Task: estimate the GGA-PBEsol result for rutile MgF$_2$ (+1% (110) biaxial strain) (remark: without LO-TO splitting).
Answer: highest-frequency Γ mode without LO–TO splitting 491 cm⁻¹
When unstrained MgF2 (P42/mnm) is measured, the highest zone-centre phonon is 515 cm⁻¹ (polarized Raman scattering at room temperature).